First-principles data

| compound | symmetry | method | remark | result | measured |
|---|---|---|---|---|---|
| TlMnScF6 | P312 | r2SCAN+U | - | computed lowest direct bandgap 4.43 eV; computed band gap in the presence of spin-orbit coupling 4.14 eV | - |
| hexagonal K3Sb7O9S3 | No. 173 | HSE | - | computed lowest direct bandgap 2.68 eV; computed band gap in the presence of spin-orbit coupling 2.49 eV; computed smallest direct gap including spin–orbit coupling (SOC) 2.63 eV | optical gap 2.29 eV (cetineite, single crystal, 298 K, optical absorption threshold), optical gap 2.25 eV (cetineite, single crystal, 298 K, photoconductivity onset) |
| stillwellite-type SrBAsO5 | - | HSE | - | computed lowest direct bandgap 5.52 eV; computed band gap in the presence of spin-orbit coupling 5.52 eV | - |
| Na2Cu2Si4O11 | P-1 | HSE | - | computed lowest direct bandgap 4.65 eV | - |
| orthorhombic Sn(CH3)2(SCN)2 | No. 59 | HSE | - | computed lowest direct bandgap 4.99 eV; computed band gap in the presence of spin-orbit coupling 4.93 eV; computed smallest direct gap including spin–orbit coupling (SOC) 4.98 eV | - |
| CsNb4Cl11 | Pmma | r²SCAN | - | computed lowest direct bandgap 0.66 eV | - |
| monoclinic Li5CmO5 | No. 12 | HSE | - | computed lowest direct bandgap 0.66 eV | - |
| rhombohedral ordered Cd0.8Zn0.2Te | No. 160 | GW (G0W0 from r2SCAN) | - | computed lowest direct bandgap 1.78 eV; VBM quasiparticle weight Z 0.78; Z(CBM) 0.80; computed band gap in the presence of spin-orbit coupling 1.52 eV; computed smallest direct gap including spin–orbit coupling (SOC) 1.52 eV | Cd0.8Zn0.2Te (alloy, F-43m): band gap 1.57 eV (300 K, optical transmission cut-on) |
| monoclinic Cs2US2Cl4 | No. 12 | HSE | - | computed lowest direct bandgap 2.88 eV; computed band gap in the presence of spin-orbit coupling 2.51 eV; computed smallest direct gap including spin–orbit coupling (SOC) 2.55 eV | - |
| gamma-Hf(H2PO4)(PO4)·2H2O | - | HSE | - | computed lowest direct bandgap 7.31 eV; computed band gap in the presence of spin-orbit coupling 7.23 eV; computed smallest direct gap including spin–orbit coupling (SOC) 7.23 eV | - |
| cubic Ca2OsH6 | No. 225 | HSE | - | computed lowest direct bandgap 4.00 eV; computed band gap in the presence of spin-orbit coupling 3.80 eV; computed smallest direct gap including spin–orbit coupling (SOC) 3.80 eV | - |
| trigonal Rb2Ti(PO4)2 | No. 147 | HSE | - | computed lowest direct bandgap 4.55 eV; computed band gap in the presence of spin-orbit coupling 4.53 eV | - |
| hexagonal Na3Ba3AsP2 | No. 189 | HSE | - | computed lowest direct bandgap 1.54 eV; computed band gap in the presence of spin-orbit coupling 1.54 eV | - |
| monoclinic Rb3DyTm2Te6 | No. 12 | r2SCAN+rVV10 | 4f levels left out | computed lowest direct bandgap 2.26 eV | - |
| monoclinic Na3CePr2S6 | No. 12 | HSE | 4f levels left out | computed lowest direct bandgap 2.74 eV | - |
| tetragonal PbZrO4 | No. 88 | GW (G0W0 from r2SCAN) | - | computed lowest direct bandgap 3.04 eV; VBM quasiparticle weight Z 0.74; Z(CBM) 0.79; computed band gap in the presence of spin-orbit coupling 3.06 eV; computed smallest direct gap including spin–orbit coupling (SOC) 3.06 eV | - |
| triclinic Co4B2S6O25 | No. 2 | HSE | - | computed lowest direct bandgap 4.92 eV | - |
| orthorhombic Sr2InSbSe5 | No. 36 | HSE | - | computed lowest direct bandgap 1.94 eV; computed band gap in the presence of spin-orbit coupling 1.45 eV; computed smallest direct gap including spin–orbit coupling (SOC) 1.89 eV | - |
| rhombohedral TlYSe2 | No. 166 | HSE | - | computed lowest direct bandgap 2.58 eV; computed band gap in the presence of spin-orbit coupling 1.62 eV; computed smallest direct gap including spin–orbit coupling (SOC) 2.43 eV | - |
| monoclinic C18H14N2O2S2 | No. 14 | r2SCAN+rVV10 | - | computed lowest direct bandgap 2.11 eV | optical gap 2.46 eV (diffuse reflectance) |
| rhombohedral ordered Ga0.5Al0.5Sb | No. 160 | HSE | - | computed lowest direct bandgap 1.05 eV; computed band gap in the presence of spin-orbit coupling 0.82 eV; computed smallest direct gap including spin–orbit coupling (SOC) 0.82 eV | - |
| orthorhombic KAg2Cl3 | No. 63 | HSE | - | computed lowest direct bandgap 3.58 eV; computed band gap in the presence of spin-orbit coupling 3.30 eV | - |
| monoclinic Cs2PuBr4Cl2 | No. 12 | r2SCAN+rVV10 | - | computed lowest direct bandgap 1.14 eV; computed band gap in the presence of spin-orbit coupling 1.23 eV | - |
| monoclinic La2ZnVO6 | No. 14 | HSE | - | computed lowest direct bandgap 2.89 eV | - |
| monoclinic Tl2ReO2F4 | No. 12 | HSE | - | computed lowest direct bandgap 3.29 eV | - |
| orthorhombic YMo2F11 | No. 72 | HSE | - | computed lowest direct bandgap 2.88 eV | - |
| orthorhombic NaBeScTe3 | No. 63 | HSE | - | computed lowest direct bandgap 1.66 eV; computed band gap in the presence of spin-orbit coupling 1.25 eV; computed smallest direct gap including spin–orbit coupling (SOC) 1.33 eV | - |
| Rb2Pb2S3 | C2/c | HSE | - | computed lowest direct bandgap 2.67 eV; computed band gap in the presence of spin-orbit coupling 2.26 eV; computed smallest direct gap including spin–orbit coupling (SOC) 2.58 eV | - |
| monoclinic Tl2Ti4O9 | No. 12 | HSE | - | computed lowest direct bandgap 4.12 eV; computed band gap in the presence of spin-orbit coupling 3.87 eV; computed smallest direct gap including spin–orbit coupling (SOC) 4.01 eV | - |
| trigonal Tl4As2O7 | No. 164 | HSE | - | computed lowest direct bandgap 3.63 eV; computed band gap in the presence of spin-orbit coupling 3.25 eV; computed smallest direct gap including spin–orbit coupling (SOC) 3.53 eV | - |
| Cs4CdZnSn2 | C2/m | HSE | - | computed lowest direct bandgap 0.83 eV; computed band gap in the presence of spin-orbit coupling 0.83 eV; computed smallest direct gap including spin–orbit coupling (SOC) 0.83 eV | - |
| monoclinic Eu2GeSe4 | No. 4 | HSE | - | computed lowest direct bandgap 1.63 eV | - |